DFT results

Experimentally, unstrained Fe0.5Pd0.5 (alloy, Fm-3m) has a saturation moment per atom of 1.586 μB. With MS2, we obtain for PdFe (Pm-3m) (on the lattice of CoFe) a net moment of 1.64 μB per atom.
With MS2, we obtain for MnCl2 (P-3m1) (remark: not the ground state) a net moment of 1.67 μB per atom.
With revTPSS, we obtain for CuZnO2 (P-4m2) a net moment of 0.24 μB per atom.
With r2SCAN meta-GGA, we obtain for BaCrFeO4 (Cm) a net moment of 0.00 μB per atom.
Calculations on TiVO3 (R-3) with DFT (PBE) yield a net moment of 0.00 μB per atom.
With PBE+U, we obtain for Mn2GaAlO5 (P63/mmc) a net moment of 0.00 μB per atom.
Calculations on a sheet of Mn2P2S3Te3 (+1% biaxial strain in its plane) with PW91 yield a net moment of 0.89 μB per atom.
Calculations on a freestanding sheet of CrPS4 with DFT-LDA yield a net moment of 0.50 μB per atom.